Calculated properties

ordered Cd₀.₇₅Zn₀.₂₅Te (R3m) by mBJ → directional harmonic mean hole mass ⟨1/mh*⟩⁻¹ 0.326 m0
CoNi₄ (I4/m), +3% shear strain between [110] and [001] by PET-OMat-S (machine-learned potential) → E_strained − E_unstrained 4.139 meV per atom, σ_shear 4.124 GPa
C₅Sn₄Ti (P3m1) by r2SCAN meta-GGA → D_calc 6.251 g/cm³, mean nearest-neighbour distance 2.137 angstrom, lattice constant a 3.533 angstrom, c-axis length 14.32 angstrom, Ti-site bond length averaged over the 4 nearest neighbours 2.090 angstrom
GeSe3 (P21/m) by HSE06 hybrid DFT → calculated electronic band gap 0.21 eV; vs lab value: GeSe3 (amorphous): optical gap 2.12 eV (film, evaporated, annealed at 250 C, Tauc plot)
C₂Mn₂Y (I4/mmm), spins ferromagnetic by DFT-LDA (remark: doubtful: it includes the strain energy of another functional's geometry) → heat of formation -0.31 eV/atom
Sr2HfPt4Ga3 (P-4m2) by DFT (PBEsol) → heat of formation -0.85 eV/atom
Cu₃F₈Te (C222) by DFT-LDA → volume 13.6 Å^3/atom
VFeCoRh (Pmmm) by WC → calculated electronic band gap 0.00 eV
Ba₃O₉Ti₂Zr (Pmm2) by rigid-ion Morse (force field) (remark: doubtful) → volume 13.5 Å^3/atom
Bi₂KPb₂Rb (P3m1) by rev-vdW-DF2 (remark: doubtful: the gap is so narrow that the bands may be crossed or inverted) → calculated electronic band gap 0.10 eV
rock salt CTa (Fm3̄m), +1.6% uniaxial strain along [110], other dimensions held by MGGAC → DOS near EF (about ±0.2 eV) 0.298 states/eV per atom, average band velocity magnitude at EF 10.08 10⁵ m/s
Ag₃CoNi₄ (P4mm) by r2SCAN meta-GGA → net magnetic moment μ 0.55 μB/atom
ilmenite-type MgGeO3 (R-3) by HSE06 hybrid DFT → volume 9.7 Å^3/atom; vs lab value: volume 9.67 Å³/atom (diffraction)
V5CuOs4 (P4/mmm) by DFT (PBEsol) → bulk modulus B0 281 GPa
MgO₆Si₂Zn (P3m1), on the lattice of CdZnSi2O6 by r2SCAN meta-GGA → mean nearest-neighbour distance 1.811 angstrom, Mg-site bond length averaged over the 6 nearest neighbours 2.168 angstrom
MgRhZn2O6 (R3), at 5 GPa by PBEsol+DMFT → largest long-lived d-shell local moment in the paramagnetic state 0.539 Bohr magnetons, largest unscreened (instantaneous) d-shell local moment 1.592 Bohr magnetons, quasiparticle mass enhancement factor m*/mb 1.255
antiperovskite InLa₃N, +3% biaxial strain in the (001) plane by PET-OMat-S (machine-learned potential) → volume 28.4 Å^3/atom; vs lab value: unstrained InLa3N (Pm-3m): volume 26.96 Å³/atom (diffraction)
Sn4GeTe5 (I4) by HSE06 hybrid DFT (remark: doubtful: it includes the strain energy of another functional's geometry) → heat of formation -0.21 eV/atom
BiMoTi₂Zr₄ (Amm2) by r2SCAN meta-GGA → DOS near EF (about ±0.2 eV) 0.750 states/eV per atom
As₂Cu₂O₇ (C2/m), -0.8% uniaxial strain along [001] by DFT-LDA (remark: doubtful: the run may have ended in a false, metastable or unconverged electronic or spin state) → DOS near EF (about ±0.4 eV) 0.395 states/eV per atom, highest spin magnetic moment among all atomic sites 0.002 Bohr magnetons
Co₃Ni₄Pd (P2/m) by HSE06 hybrid DFT (remark: doubtful: it includes the strain energy of another functional's geometry) → heat of formation -0.12 eV/atom
CSbZr₆ (R3̄) by DFT-LDA → heat of formation -0.44 eV/atom
As₂Br₂SeTe (Pm) by DFT (PBEsol) → directional harmonic mean hole mass ⟨1/mh*⟩⁻¹ 0.873 m0
AlB₂Ru₂ (Cmmm), on the lattice of Fe2AlB2 by DFT-LDA → DOS near EF (about ±0.2 eV) 0.511 states/eV per atom